formula, symmetry, system, functional, remark, result, expt.
wurtz-stannite HgCu₂SiSe₄, -, "thallium on the mercury site (TlHg), 1/4 substitution", vdW-DF3-opt2, doubtful: it includes the strain energy of another functional's geometry, substitution energy 0.2 eV, -
AlGa₂ScO₆, C2/c, "(001) surface, t_film = 10.3 Å", DFT (LDA), -, electron affinity 4.3 eV, -
Hg₂Cd₂S₃Se, Pm, "iodine on the selenium site (ISe), 1/4 substitution", vdW-DF2, doubtful, substitution energy -0.3 eV, -
Ir₅V₂Nb, Amm2, -, PET-OMat-S (machine-learned potential), -, transverse speed of sound in a polycrystal 2.820 km/s; elastic Debye temperature 383.3 K, -
Ni2Cu7, P-62m, -, MS0, -, density of states within about 0.4 eV of the Fermi level 0.643 states/eV per atom, -
Pd₃Mg₂Si, R-3m, "neutral antisite palladium on the silicon sublattice (PdSi), supercell of 24 atoms", DFT (r2SCAN), -, density of states within about 0.4 eV of the Fermi level 0.340 states/eV per atom, -
SnAuSb₂, I-42d, "silicon on the tin site (SiSn), 1/8 substitution", DFT (PBEsol), -, substitution energy 0.4 eV, -
InMgCa₃, Cmcm, "(001) surface, t_film = 5.4 Å", DFT (PBEsol), -, calculated band gap 0.0 eV, -
InTlAs₂P₄Se₁₂, P1, -, DFT (LDA), doubtful: it includes the strain energy of another functional's geometry, formation energy 0.0 eV per atom, -
ZrAg₂CuLiSe₄, P-42m, -, DFT (PBEsol), -, hole mass (harmonic mean over directions) 0.696 m_e, -
MoTa₄, I4/m, -, BLYP, -, calculated band gap 0.0 eV, -
GaAgMg₂Se₂S₂, Fmm2, -, RS-DDH, -, onset of strong absorption (10 per μm) 3.922 eV; reflectance at 589 nm 15.99 %; refractive index at 589 nm 2.333; extinction coefficient at 589 nm 0.000; refractive index at 193 nm 2.638; extinction coefficient at 193 nm 1.060, -
PuRb₂Cl₆, P-3m1, "bismuth on the plutonium site (BiPu), x_Bi = 16.7%", DFT (PBEsol), -, lattice constant a 7.242 Å; lattice constant c 5.893 Å; mean distance from the doped site to its 6 nearest neighbours 2.697 Å; change in volume per atom 0.424 %, -
AuMoTi₂, Fm-3m, "(110) surface, t_film = 8.9 Å", DFT (r2SCAN), -, surface energy 2.1 J/m², -
SnZnCu₂O₄, Pmm2, "gallium on the zinc site (GaZn), 1/4 substitution", PET-OMat-S (machine-learned potential), doubtful: it includes the strain energy of another functional's geometry, substitution energy -0.3 eV, -
CrCsSe₂, R-3m, "(11-20) surface, t_film = 7.7 Å", DFT (PBEsol), -, net magnetic moment 0.8 μB per atom, -
FeCuSb, -, "slab cut parallel to the (11-20) plane, t ≈ 8 Å, outermost Cu atoms replaced with Ag", DFT (PBEsol), -, density of states within about 0.2 eV of the Fermi level 0.605 states/eV per atom; spin polarisation near the Fermi level -16.21 %; largest spin moment on one atom 2.504 μB, -
tetragonal InAgSe₂, -, -, PET-OMat-S+D3(BJ) (machine-learned potential), -, volume 28 Å³ per atom, volume 27.00 Å³/atom (diffraction)
VNiO₄, C2/m, -, DFT (PBEsol), -, volume 11 Å³ per atom, -
Cs2NpBr6, Fm-3m, "K substituting for Cs, 1 in 8", PBEsol+U, -, net spin moment of the cell 12 μB; largest spin moment on one atom 3.330 μB, -
In₄SrBaO₈, Pm, -, hybrid DFT (HSE06), -, density 6.322 g/cm³; mean distance to the nearest neighbour 2.220 Å; lattice constant a 6.337 Å; lattice constant b 4.317 Å; lattice constant c 7.950 Å; β of the conventional cell 101.2 °, -
chalcopyrite GaAgSe₂, -, "phosphorus on the selenium site (PSe), 1/16 substitution", r2SCAN+D3(BJ)-ATM, -, calculated widest gap near the Fermi level 0.728 eV; calculated gap between filled and empty levels 0.072 eV, undoped GaAgSe2 (I-42d): band gap 1.83 eV
AlRhRuSi, F-43m, "(110) surface, t_film = 8.3 Å", vdW-DF3-opt1, -, work function 5.1 eV, -
211 MAX phase AlTa₂C, -, "magnesium on the aluminum site (MgAl), 1/8 substitution", DFT (r2SCAN), -, density of states within about 0.4 eV of the Fermi level 0.295 states/eV per atom, -
AlGaInP₃, Cmc2₁, "(110) surface, t_film = 11.6 Å", HISS, -, calculated smallest direct gap 2.850 eV, -
kyanite (Al₂SiO₅), P-1, "copper on the silicon site (CuSi) (site 2 of 2), 1/8 substitution", MACE-MPA-0 (machine-learned potential), doubtful: the cell isn't fully relaxed, substitution energy 9.2 eV, -
Sn₂Ta, P6₄22, "(0001) surface, t_film = 14.8 Å", hybrid DFT (HSE06), -, work function 4.3 eV, -
AlGaIn₄N₆, R3, "lead on the indium site (PbIn) (site 2 of 2), 1/8 substitution", r2SCAN+rVV10, -, substitution energy 2.0 eV, -
GaPdSc, P-6m2, "neutral scandium vacancy (VSc), supercell of 36 atoms", DFT (r2SCAN), -, density of states within about 0.4 eV of the Fermi level 0.583 states/eV per atom, -
Sc2Pd2Sn, R-3m, "(0001) surface, 9.8 Å film", DFT (LDA), -, work function 3.3 eV, -
Al₆Fe, Cmcm, "zinc on the aluminum site (ZnAl) (site 2 of 3), 1/24 substitution", DFT (r2SCAN), -, lattice constant a 7.387 Å; lattice constant b 6.380 Å; lattice constant c 8.689 Å; mean distance from the doped site to its 11 nearest neighbours 2.714 Å; change in volume per atom -0.277 %, -
NiScLaS₃, P2₁/m, "(010) surface, t_film = 3.7 Å", r2SCAN+rVV10, -, calculated smallest direct gap 1.066 eV, -